First-principles data

Formula  Space group  Theory  Remark  Average volume per atom [Å^3/atom]  measured
Na2SiO3  Cmc21  r²SCANh  -  12.7  volume = 12.58 Å³/atom (diffraction)
K2Mn(SO4)2·2H2O  P-1, no. 2  vdW-DF-cx  -  11.9  volume = 11.94 Å³/atom (diffraction)
V2AlC MAX phase  P63/mmc, no. 194  LAK  -  12.0  -
Na2In2GeSe6  Cc  r2SCAN  -  29.4  volume = 28.33 Å³/atom (293 K, diffraction)
tephroite (Mn2SiO4)  -  r²SCAN+U  -  11.6  volume = 11.62 Å³/atom (diffraction)
Cl4 Cs2 Cu1  Pnma, no. 62  r²SCAN+D3  -  32.1  volume = 32.86 Å³/atom (diffraction)
Mo3Sb7  Im-3m  PBE+D3  -  21.7  -
zircon-type YbVO4  -  PBEsol  -  12.8  volume = 12.87 Å³/atom (diffraction)
monoclinic B2S3  -  HSE06  -  25.0  volume = 20.04 Å³/atom (diffraction)
CuAu-I-type MnPt  -  rVV10  -  14.9  volume = 13.79 Å³/atom (diffraction)
Li2BeF4  R-3  PBE0  -  10.9  volume = 10.82 Å³/atom (diffraction)
Gd1 Rh1  Pm-3m, no. 221  optB86b-vdW  -  20.2  volume = 20.27 Å³/atom (diffraction)
Mo1 O7 Te1 Zn2  P21, no. 4  HSE06  -  14.6  volume = 14.14 Å³/atom (293 K, diffraction)
A15 V3Ge  -  r2SCAN  -  13.3  volume = 13.65 Å³/atom (diffraction)
Cs2ZnGe3S8  P21/c  rVV10  it relaxed far from the starting structure  27.4  volume = 27.55 Å³/atom (293 K, diffraction)
Heusler Co2MnGe  -  r²SCAN0  -  12.9  -